Computed values

trisodium arsenide [P63cm] / DFT-r2SCAN / E_form: -0.55 eV per atom [experiment: formation enthalpy -200 kJ/mol, or -0.53 eV/atom (powder, experimental enthalpy quoted from thermochemical tables)]
BaSn4AsTe4 [R-3m] / DFT-r2SCAN / E_form: -0.50 eV per atom
Na4LiTe3 [I4/mcm] / r2SCAN+rVV10 / E_form: -1.05 eV per atom
Ba9Pd [P21/m] / DFT-r2SCAN / E_form: -0.12 eV per atom
copper(II) diselenite [C2/c] / DFT-r2SCAN / E_form: -0.75 eV per atom
double perovskite Ca2ScSbO6 / DFT-r2SCAN / E_form: -2.97 eV per atom
NaCu6Se2 [P4/mmm] / r2SCAN+rVV10 / E_form: -0.26 eV per atom
CaMnCu3Ge3 [P4/nmm] / r2SCAN+rVV10 / E_form: -0.28 eV per atom
LiCuTiBr6 [P1] / HSEsol / E_form: -1.21 eV per atom
TiSnS3 [Pnma] / r2SCAN+rVV10 / E_form: -1.09 eV per atom
MnFe2SiN4 [P2221] / DFT-r2SCAN / E_form: -0.55 eV per atom
NiMoO(PO4) [C2/c] / DFT-r2SCAN / E_form: -1.90 eV per atom
LaZn3 [Cmcm] / DFT-PBE / E_form: -0.33 eV per atom
KZnP [R-3m] / r2SCAN+rVV10 / E_form: -0.47 eV per atom
half-Heusler LuPdSb [F-43m] / DFT-r2SCAN / E_form: -1.17 eV per atom
KNiCrF6 [Imma] / DFT-r2SCAN / E_form: -2.83 eV per atom
Fe2TiO5 [Cc] / r2SCAN+rVV10 / E_form: -2.32 eV per atom [experiment: Fe2TiO5 (pseudobrookite, Cmcm): formation enthalpy -1753.5 kJ/mol (298 K)]
RbCdF3 [I4/mcm] / r2SCAN+rVV10 / E_form: -2.75 eV per atom
Sr2RuSi [P4/nmm] / DFT-r2SCAN / E_form: -0.47 eV per atom
CrNbF6 [P-1] / r2SCAN+rVV10 / E_form: -3.07 eV per atom
ilmenite nickel titanium trioxide [R-3] / r2SCAN+U / E_form: -2.48 eV per atom [experiment: formation enthalpy -1201 kJ/mol (298 K)]
ordered PdIn0.75Ga0.25 [Pm-3m] / DFT-r2SCAN / E_form: -0.29 eV per atom
LaPt2Si2 [P4/nmm], no spin / DFT-PBE / E_form: -1.12 eV per atom
LuYO3 [Cm] / DFT-r2SCAN / E_form: -3.83 eV per atom